Calculated properties

According to r2SCAN meta-GGA, rhombohedral BiTl3Se3 in R3m has a mean electron effective mass of 0.38 m_e.
At the PBE+D3(BJ) level, tetragonal AgO4I in I-42m (ε_biax = +1% in the (001) plane) (remark: without LO-TO splitting) shows a highest zone-center phonon frequency of 762 cm-1.
At the DFT (PBEsol) level, orthorhombic ordered Hf0.5Zr0.5O2 in Pmmn shows a formation energy of -3.6 eV/atom.
At the r2SCAN meta-GGA level, cubic TiSb in Fm-3m shows a volume of 22 Å³/atom. When TiSb (P63/mmc) is measured, the volume is 22.91 Å³/atom (diffraction).